Zr2Sn2S7Se (space group Cm), As substituting for S (site 5 of 5), 1 in 14 | DFT (PBE) | a-axis lattice constant 13.32 Å | lattice constant b 7.615 Å | c-axis length 7.310 Å | mean dopant–neighbour distance over the 3 closest atoms 2.794 Å | ΔV/V (per-atom volumes) 2.704 %
Zr4CdSnC2 (space group P-6m2), Pb substituting for Sn, 1 in 4 | DFT-LDA | a-axis lattice constant 3.310 Å | c-axis length 14.71 Å | mean dopant–neighbour distance over the 12 closest atoms 3.199 Å | ΔV/V (per-atom volumes) 0.392 %
MgZn5O6 (space group P3m1), N substituting for O (site 3 of 6), 5.56% N | DFT (PBEsol) | a-axis lattice constant 3.245 Å | c-axis length 15.69 Å | mean dopant–neighbour distance over the 4 closest atoms 1.994 Å | ΔV/V (per-atom volumes) 0.544 %
PtAuSn8 (space group C222) | DFT (PBEsol) | a-axis lattice constant 6.491 Å | lattice constant b 11.58 Å | c-axis length 6.432 Å | ρ 9.216 g/cm^3 | mean nearest-neighbour (NN) spacing 2.800 Å | mean bond length at the Sn site for 4-fold coordination 2.929 Å
Ge2Sb2Te5 (space group Cm) | DFT (PBEsol) | a-axis lattice constant 13.35 Å | lattice constant b 6.007 Å | c-axis length 9.428 Å | ρ 6.346 g/cm^3 | mean nearest-neighbour (NN) spacing 2.846 Å | conventional-cell β 134.7 deg [experiment: Ge2Sb2Te5 (trigonal, P-3m1): density 6.35 g/cm³ (single crystal, X-ray density)]
Sc5In2N7 (space group C2/m) | DFT (PBE) | a-axis lattice constant 10.65 Å | lattice constant b 3.242 Å | c-axis length 9.713 Å
rhombohedral BiFeO3 (space group R3c), Ti at the Fe position (TiFe), substituted fraction x = 1/6 | DFT (PBEsol) | a-axis lattice constant 5.564 Å | c-axis length 13.66 Å | mean dopant–neighbour distance over the 6 closest atoms 1.983 Å | ΔV/V (per-atom volumes) 0.861 %
ZrSiC2 (space group R3m) | r2SCAN meta-GGA | a-axis lattice constant 3.309 Å | c-axis length 16.90 Å
Ni6In2BiSb (space group Pmm2) | DFT (PBEsol) | a-axis lattice constant 4.157 Å | lattice constant b 5.126 Å | c-axis length 7.292 Å | ρ 9.753 g/cm^3 | mean nearest-neighbour (NN) spacing 2.489 Å | mean bond length at the In site for 8-fold coordination 2.694 Å
TiVO4 (space group I-4m2) | DFT (PBE) | a-axis lattice constant 3.770 Å | c-axis length 9.563 Å | ρ 3.978 g/cm^3 | mean nearest-neighbour (NN) spacing 1.928 Å | min. internuclear distance 1.921 Å
ZrMoS4 (space group P-6m2), under -1.6% of biaxial strain in the (0001) plane | PBE+D3(BJ) | a-axis lattice constant 3.284 Å | c-axis length 12.09 Å
Sr3La4 (space group Cm) | DFT (PBEsol) | a-axis lattice constant 6.607 Å | lattice constant b 3.819 Å | c-axis length 22.50 Å | ρ 4.812 g/cm^3 | mean nearest-neighbour (NN) spacing 3.734 Å | mean bond length at the La site for 12-fold coordination 3.802 Å
Hg3Al2S6 (space group R3), Sn at the Al position (SnAl) (site 1 of 2), substituted fraction x = 1/6 | r2SCAN meta-GGA | a-axis lattice constant 7.045 Å | c-axis length 19.17 Å | mean dopant–neighbour distance over the 4 closest atoms 2.617 Å | ΔV/V (per-atom volumes) 1.677 %
BaHgGeSe4 (space group Ama2) | DFT (PBE) | a-axis lattice constant 11.54 Å | lattice constant b 11.26 Å | c-axis length 6.801 Å [experiment: a = 11.255, b = 11.033, c = 6.685 Å (153 K, diffraction, on the paper's own axes)]
CsGaRe2O6 (space group P4/mmm), Sb at the Re position (SbRe), substituted fraction x = 1/6 | DFT (PBEsol) | a-axis lattice constant 6.006 Å | c-axis length 3.835 Å | mean dopant–neighbour distance over the 6 closest atoms 2.225 Å | ΔV/V (per-atom volumes) 4.699 %
VNbAs2Cl2 (space group P2/m), Ru at the Nb position (Ru_Nb), substituted fraction x = 1/4 | DFT (PBEsol) | a-axis lattice constant 5.967 Å | lattice constant b 3.135 Å | c-axis length 6.029 Å | mean dopant–neighbour distance over the 6 closest atoms 2.452 Å | ΔV/V (per-atom volumes) -2.971 %
W, (111) film, about 7 Å thick | DFT (PBEsol) | a-axis lattice constant 4.459 Å | mean nearest-neighbour (NN) spacing 2.587 Å | thickness between the outermost atoms 5.887 Å
NiCoSi4 (space group R-3m) | DFT (PBE) | a-axis lattice constant 3.802 Å | c-axis length 18.67 Å
Cd4SeTe3 (space group R3m), Al at the Cd position (AlCd) (site 3 of 4), substituted fraction x = 1/16 | DFT (PBEsol) | a-axis lattice constant 4.527 Å | c-axis length 44.06 Å | mean dopant–neighbour distance over the 4 closest atoms 2.560 Å | ΔV/V (per-atom volumes) -0.267 %
ZrTiH2 (space group Pmmm) | DFT (PBEsol) | a-axis lattice constant 3.025 Å | lattice constant b 3.107 Å | c-axis length 4.767 Å
InSbSeTe2 (space group R3m) | rev-vdW-DF2 | a-axis lattice constant 4.222 Å | c-axis length 29.29 Å
Si7C (space group P-43m) | DFT (PBE) | a-axis lattice constant 5.201 Å
CsRbTiF6 (space group P3m1) | DFT (PBEsol) | a-axis lattice constant 6.041 Å | c-axis length 4.912 Å | ρ 4.068 g/cm^3 | mean nearest-neighbour (NN) spacing 2.138 Å | min. internuclear distance 1.876 Å
SnSi3 (space group R3m), P at the Si position (PSi) (next to 3 Si and 1 Sn), +3% (0001) biaxial strain ({111} of the parent cubic lattice), 1 out of 21 replaced | DFT (PBEsol) | a-axis lattice constant 4.156 Å | c-axis length 19.46 Å | mean dopant–neighbour distance over the 4 closest atoms 2.531 Å | ΔV/V (per-atom volumes) -0.691 %